tetragonal B3As2Sb in I-4m2, external pressure of 10 GPa by DFT-r2SCAN → volume per atom 14.1 Å3/atom
rhombohedral ZrOHI in R-3m by TASK → orientationally averaged effective hole mass (harmonic average) 0.538 mₑ
cubic Cu3PtCd8 in Pm-3m by DFT-r2SCAN → volume per atom 20.4 Å3/atom
monoclinic Li2Pb2Se3 in C2/m by TM (remark: doubtful: the cell isn't fully relaxed) → volume per atom 24.2 Å3/atom
trigonal GaAlAs2 in P3m1, ε_biax = +1.5% in the (0001) plane, all other strains zero by DFT (LDA) → energy relative to the unstrained structure 5.228 meV per atom, mean in-plane normal stress in the tension-positive convention 2.626 GPa
monoclinic AsSeCl in P21/m by SevenNet-0+D3(BJ) (machine-learned potential) (remark: doubtful: it relaxed to a cell whose proportions differ from the given one's by over 8%) → E_form -0.46 eV atom⁻¹
trigonal Sn2Cd4SeTe5 in P3m1, cell parameters taken from Sn2Ge4SeTe5 by PET-MAD-S 1.6 (machine-learned potential) → lowest zone-center optical phonon frequency (negative if imaginary) 19.62 cm⁻¹
TaIrSi in F-43m by DFT-PBEsol → lowest zone-center optical phonon frequency (negative if imaginary) 202.3 cm⁻¹, mean electronic dielectric constant ε_∞ 17.71, lattice thermal conductivity (κ_xx + κ_yy + κ_zz)/3 at 300 K 53.31 W/mK, lattice thermal conductivity (κ_xx + κ_yy + κ_zz)/3 at 300 K with one isotope per element 53.84 W/mK, n_∞ (orientational average) 4.209, refractive index difference n_e − n_o 0.000
tetragonal Zn5AuCu2 in I4/mmm, cell parameters taken from Pd5AuCu2 by rMS-RPBEl → D(E) averaged from about 0.2 eV below to about 0.2 eV above E_F 0.247 states/eV per atom
tetragonal Ti5HfSb2 in P-4m2 by DFT-HSE06 → calculated band-gap energy 0.00 eV
trigonal Sr2PbS3 in P-3m1 by PET-OMat-S (machine-learned potential) (remark: without LO-TO splitting) → highest Γ-point phonon frequency 247 cm⁻¹
trigonal Cd3HgSTe3 in P3m1, under uniaxial strain of -0.5% in the [11-20] direction by DFT-r2SCAN (remark: without LO-TO splitting) → highest Γ-point phonon frequency 264 cm⁻¹
monoclinic In3Ga3Sb2AsP3 in Cm by r2SCAN+D3(BJ)-ATM → E_form -0.29 eV atom⁻¹
2H-WTe2, under uniaxial strain of -1% in the [0001] direction by TASK → calculated smallest direct gap 1.126 eV
ZnO in F-43m, -2.4% uniaxial strain along [001] by DFT-HSE06 → volume per atom 11.9 Å3/atom [expt.: unstrained ZnO (P63mc): volume = 11.90 Å³/atom (293 K, diffraction)]
orthorhombic ZnInNO in Pmc21 by DFT-PBEsol → lowest zone-center optical phonon frequency (negative if imaginary) 69.96 cm⁻¹, lattice thermal conductivity (κ_xx + κ_yy + κ_zz)/3 at 300 K 18.45 W/mK, lattice thermal conductivity (κ_xx + κ_yy + κ_zz)/3 at 300 K with one isotope per element 18.80 W/mK
SrTeF6 in Fm-3m by SevenNet-0 (machine-learned potential) → volume per atom 23.1 Å3/atom
YPt2Ge2 in I4/mmm by WC → E_form -0.84 eV atom⁻¹
LiNbO3-type ZnTiO3, under uniaxial strain of -1.5% in the [0001] direction by rigid-ion Morse (force field) → volume per atom 10.0 Å3/atom
rhombohedral Mg2HgZn2Te5 in R3m, shear strain of +6.75% between the [0001] and [11-20] directions by r2SCAN+D4 → energy relative to the unstrained structure 6.083 meV per atom, σ_shear 0.914 GPa
tetragonal Zn2SSe in I-42d by DFT-r2SCAN → E_form -0.92 eV atom⁻¹
ZnCd4S2Te3 in R3m by MACE-MPA-0 (machine-learned potential) → K_0 41 GPa
tetragonal MgIr4Zn2Ga in P4/mmm by BLYP → volume per atom 15.0 Å3/atom
cubic RbPN2 in Fd-3m by GAM → calculated smallest direct gap 2.798 eV
trigonal Cd2Mg2SeTe3 in P3m1 by DFT-r2SCAN → static ε_r 8.7
tetragonal Pb2HfO4 in P42/mbc by MACE-MPA-0 (machine-learned potential) → K_0 51 GPa
monoclinic GeSi7 in Cm by Tersoff (force field) → lowest zone-center optical phonon frequency (negative if imaginary) 143.0 cm⁻¹
cubic Ba2ScAsO6 in Fm-3m by DFT-r2SCAN (remark: doubtful: two programs disagree under PBEsol) → lattice thermal conductivity (κ_xx + κ_yy + κ_zz)/3 at 300 K 10.07 W/mK, lattice thermal conductivity (κ_xx + κ_yy + κ_zz)/3 at 300 K with one isotope per element 10.12 W/mK
trigonal RbAgSnCl6 in P312 by DFT-r2SCAN → effective mass of electrons 1.08 mₑ
CdZn4Te5 in P3m1, -2% biaxial strain in the (0001) plane by DD-RSH-CAM → calculated smallest direct gap 2.092 eV
Ti2NbAlC2 in P63mc by r2SCAN+SOC → E_form -0.87 eV atom⁻¹
C49 TiSi2 in Cmcm, +3% uniaxial strain along [001] by DFT-HSE06 → D(E) averaged from about 0.2 eV below to about 0.2 eV above E_F 0.210 states/eV per atom, energy relative to the unstrained structure 11.40 meV per atom, uniaxial stress σ (positive in tension) 8.563 GPa